Calculated properties

1. anatase-type ZrO2 (001), t_film = 10.8 Å: DFT-PBE valence band maximum below the vacuum level 5.94 eV
2. Nb1 Se2 Te2 W1 in P-6m2, Sb_W, sublattice concentration 1/4: vdW-DF-C09 DOS near E_F (about ±0.4 eV) 0.625 states/eV per atom
3. Pd1 S6 W1 Zr1 in Cm, two-dimensional (2D) nanosheet, layer count 2: WC (remark: doubtful) electron work function 6.02 eV
4. Al1 Sc3, (111) surface slab, roughly 10 Å in thickness, outermost Sc sites occupied by Mg: DFT (LDA) electron work function 4.06 eV
5. Nb1 Si4 Ti1 in Amm2, neutral V_Si (site 1 of 4), 30-atom host supercell, chemical potentials taken from the elemental phases: rev-vdW-DF2 (remark: doubtful: it includes the strain energy of another functional's geometry) defect formation enthalpy ΔH_f -0.32 eV
6. Sc2YInAl2N6 in P1: DFT-PBEsol (remark: doubtful: it includes the strain energy of another functional's geometry) ΔE_mix vs. Cc ScInAlN3 and Cc ScYAlN3 5.749 meV atom⁻¹
7. Fe2CoPd in P4/mmm: EAM (force field) (remark: without LO-TO splitting) highest-frequency Γ mode without LO–TO splitting 283 cm-1
8. Co1 Ir2 Ru1 Si8 in Cmmm: DFT-PBEsol crystallographic density D_x 7.363 g/cm³, nearest-neighbor distance averaged over all atoms 2.354 Å, lattice constant a 7.888 Å, b-axis lattice constant 11.36 Å, unit-cell edge length c 3.873 Å, average distance from Co to its 8 nearest neighbors 2.321 Å
9. Cu (111), t_film = 16.4 Å: DFT-PBEsol calculated energy band gap 0.00 eV [measured: bulk Cu (Fm-3m): band gap 0 eV (a metal, no gap)]
10. Hf5 Sc1 in P-62m: DFT-PBEsol lattice constant a 5.490 Å, unit-cell edge length c 4.975 Å
11. Si1 Ti1, (100) surface slab, roughly 10 Å in thickness, outermost Si sites occupied by C: DFT-PBEsol nearest-neighbor distance averaged over all atoms 2.228 Å, height difference Δz between the highest and lowest atoms 7.780 Å, nearest-neighbour separation between a substitutional atom and the host film 2.053 Å
12. hexagonal CdS (10-10), t_film = 14.3 Å: r2SCAN+D4 calculated energy band gap 1.80 eV [measured: bulk CdS (P63mc): band gap 2.42 eV (bulk)]
13. C49 HfGe2: CHGNet 0.3.0 (machine-learned potential) average volume per atom 18.2 Å³/atom [measured: volume 18.03 Å³/atom (diffraction)]
14. Mo1 Nb1 S4 in P-6m2: r2SCAN+rVV10 DOS near E_F (about ±0.4 eV) 0.351 states/eV per atom
15. ω-Zr in P6/mmm, (0001) surface, 11.4 Å film: DFT-PBEsol DOS near E_F (about ±0.2 eV) 1.217 states/eV per atom
16. Pb5 S4 Se2 Sn1 in P-1, neutral V_S (next to 4 Pb and 2 Sn), supercell size: 24 atoms: DFT-PBE average outward breathing displacement of the defect's nearest neighbours -0.056 Å, greatest distance moved by any host atom 0.375 Å
17. Co3 Ta1 (0001) in R-3m, t_film = 4.1 Å: DFT (r2SCAN) electron work function 4.90 eV
18. Hf1 N2 Zr1 in P-1, neutral H_i, supercell size: 32 atoms: DFT-PBE greatest distance moved by any host atom 0.117 Å
19. WGeSi in C2/m, (100) surface, 4.0 Å film: PET-OMAD-S (machine-learned potential) surface energy per unit area 1.97 J m-2
20. InGa5P3Sb3 in Pm: PW91 calculated energy band gap 0.00 eV
21. Hf3 S8 Zr1 in P-3m1, two-dimensional (2D) nanosheet, layer count 2: WC CBM effective mass 0.42 mₑ
22. Ga2AlAsSb2 in Cm, neutral Al interstitial, 36-atom cell, from the pure elements: DFT (r2SCAN) (remark: doubtful: it includes the strain energy of another functional's geometry) defect formation enthalpy ΔH_f 1.43 eV
23. Nb3 S4 Se4 Ta1 in P3m1, neutral V_Nb (site 1 of 3), supercell size: 36 atoms: PBE+D3(BJ) (remark: doubtful) DOS near E_F (about ±0.4 eV) 0.607 states/eV per atom
24. Ga1 Sb1 (110), t_film = 11.0 Å: revPBE valence band maximum below the vacuum level 4.45 eV [measured: ionisation energy 4.76 eV (single crystal, (110) face, photoelectric threshold)]
25. Al1 B1 N2, O_N (next to 2 B) in a sheet, sublattice concentration 1/16: DFT-PBE electron work function 2.30 eV
26. SnGe2SiO8 in Cmmm: DFT-PBEsol calculated maximum bandgap in the neighbourhood of the Fermi energy 1.759 eV, calculated highest occupied to lowest unoccupied eigenvalue gap 1.759 eV
27. Pb1 Zn3 in Pm-3m: DFT-PBE (remark: doubtful: the cell and its end members may not have kept one structure) alloy formation energy referenced to the Fm-3m phases of lead and zinc 186.7 meV atom⁻¹
28. B2 TiOs: DFT-PBE average volume per atom 14.8 Å³/atom [measured: volume 14.47 Å³/atom (diffraction)]
29. 2H-MoTe2 in P63/mmc, sheet, 1 layer: DFT (LDA) valence band maximum below the vacuum level 5.14 eV [measured: MoTe2 (P63/mmc): ionisation energy 4.9 eV ((0001) face, photoemission)]
30. Al2 C1 O1 in P-6m2, neutral V_O, supercell size: 32 atoms: hybrid DFT (HSE06) calculated maximum bandgap in the neighbourhood of the Fermi energy 2.143 eV, calculated highest occupied to lowest unoccupied eigenvalue gap 2.143 eV
31. Co1 H4 Ni3 in Pm-3m: PET-OMat-S (machine-learned potential) transverse acoustic velocity v_T in polycrystalline form 2.743 km s⁻¹, Debye temperature from elastic constants 496.5 K
32. Cd2 Mg1 S3 in P3m1: DFT-PBEsol formation enthalpy -0.89 eV/atom